First-principles data

formula  symmetry  system  functional  remark  highest Γ-point phonon frequency [cm-1]  measured
ordered Ge$_{0.2}$Sn$_{0.8}$S  #166  -  DFT (PBEsol)  without LO-TO splitting  233  -
B2 iron monosilicide  -  pressurized to 12 GPa  DFT (r2SCAN)  without LO-TO splitting  376  FeSi (cubic B20, P213) at ambient pressure: highest zone-centre phonon = 454 cm⁻¹ (single crystal, 4 K, far-infrared reflectivity)
Ga$_{2}$Al$_{3}$As$_{3}$Sb$_{2}$  #44  (001) plane strained biaxially by +3%  DFT (r2SCAN)  without LO-TO splitting  351  -
hexagonal Ge$_{2}$Bi$_{2}$Te$_{5}$  -  -  r2SCAN+rVV10  without LO-TO splitting  161  -
HfNb$_{2}$  #63  lattice parameters set to TiNb$_{2}$ values  PET-MAD-S 1.6 (machine-learned potential)  without LO-TO splitting  210  -
CuAl4Si  R-3m  -  DFT (PBEsol)  without LO-TO splitting  320  -
BaHfBi2  R-3m  +1% biaxial strain in the (0001) plane  PET-OMat-S (machine-learned potential)  without LO-TO splitting  119  -
NaCdP  F-43m  -  MACE-MPA-0 (machine-learned potential)  without LO-TO splitting  244  -
Co2Si  P-62m  -  hybrid DFT (HSE06)  without LO-TO splitting  521  -
MnGaSi  #139  (001) plane strained biaxially by +2%  SevenNet-0 (machine-learned potential)  without LO-TO splitting  333  -
Sc$_{2}$AgAl  #123  lattice parameters set to Sc$_{2}$CuAl values  hybrid DFT (HSE06)  without LO-TO splitting  307  -
TiSe  P63/mmc  -1% uniaxial strain along [0001]  PBEsol+D3(BJ)  without LO-TO splitting  299  -
silver hexafluoroantimonate (AgSbF$_{6}$)  #148  pressurized to 3 GPa  HISS  without LO-TO splitting  680  -
CsGaPH  #156  -  DFT (PBEsol)  without LO-TO splitting  1634  -
ScRh$_{2}$NiB  #123  (110) plane strained biaxially by -3%  DFT (PBEsol)  without LO-TO splitting  742  -
GePb$_{10}$C  #156  -  DFT (PBEsol)  without LO-TO splitting  449  -